First-principles data

| Compound | Space group | System | Theory | Remark | Calculated band gap [eV] | observed |
|---|---|---|---|---|---|---|
| monoclinic HfO2 | - | - | HSE06@PBE | - | 5.83 | band gap = 5.8 eV (monoclinic) |
| hexagonal GdCl3(0001) surface | - | 8.1 Å thick film | GGA-PBE | - | 1.68 | - |
| ScInN2 | P3m1 | (11-20) surface, 7.1 Å film | B3LYP+D3(BJ)-ATM | - | 2.62 | - |
| trigonal Al5InSb6(10-10) surface | P31m | 13.1 Å thick film | DFT-LDA | - | 0.88 | - |
| monoclinic ordered W0.5Mo0.5SSe | Pm | 2D sheet, 2-layer slab | HSE06@PBE | - | 1.70 | W0.5Mo0.5SSe (alloy, P63/mmc): optical gap = 1.74 eV (nanostructure, UV-Vis absorbance) |
| trigonal GaAl2As2Sb(11-20) surface | P3m1 | 8.3 Å thick film | HSE | - | 1.49 | - |
| TiH2 | - | (101) surface slab, ~8 Å thick, outermost H replaced by F | GGA-PBE | - | 0.00 | - |
| pyrite-type CdSe2(0 0 1) surface | - | 13.5 Å thick film | GGA-PBEsol | - | 0.53 | - |
| rhombohedral ordered Cd0.5Zn0.5Se0.5Te0.5(11-20) surface | R3m | 8.6 Å thick film | HSE | - | 2.43 | - |
| ilmenite-type ZnTiO3(11-20) surface | R-3 | 7.6 Å thick film | GGA-PBE | - | 2.98 | bulk ZnTiO3 (R-3): band gap = 3.06 eV |
| GeSb2Se2Te2 | R3m | sheet, 2 layers | rev-vdW-DF2 | doubtful: the gap is so narrow that the bands may be crossed or inverted | 0.03 | - |
| orthorhombic MgPbS2(0 1 0) surface | Pmmn | 17.1 Å thick film | r²SCAN | - | 1.77 | - |
| hexagonal CdSe | - | - | GLLB-SC | - | 1.52 | band gap = 1.73 eV (wurtzite) |
| tetragonal LaSnPb2 | P4/mmm | - | vdW-DF | - | 0.00 | - |
| InBi | P4/nmm | (001) surface, 19.5 Å film | GGA-PBEsol | - | 0.00 | - |
| orthorhombic ordered Hf1.5Zr1.5SiO8 | F222 | - | GGA-PBE | - | 3.85 | - |
| rhombohedral LiGaS2 | R3m | - | GGA-PBEsol | doubtful | 0.60 | LiGaS2 (orthorhombic Pna21): band gap = 4.15 eV (single crystal, optical absorption) |
| rhombohedral NaCrSe2(11-20) surface | R-3m | 3.7 Å thick film | GGA-PBE | - | 0.00 | - |
| Nb2Mo2Se6TeS | P3m1 | - | PBE+rVV10L | - | 0.00 | - |
| BaFe2PAs | I4mm | (100) surface, 5.8 Å film | GGA-PBE | doubtful | 0.00 | - |
| rhombohedral ordered In0.5Al1.5O3 | R3 | - | GW (G0W0 from PBE) | - | 5.83 | - |
| Ag2In3 | - | (0001) film, about 12 Å thick, with Sn for the outermost In | WC | - | 0.00 | - |
| orthorhombic Zn3SSe2(1 0 0) surface | Cmc2_1 | 17.6 Å thick film | GGA-PBEsol | - | 1.89 | - |
| 4H-ZnSe(10-10) surface | - | 10.3 Å thick film | HSE06@PBE | - | 2.41 | bulk ZnSe (F-43m): band gap = 2.8 eV (0 K) |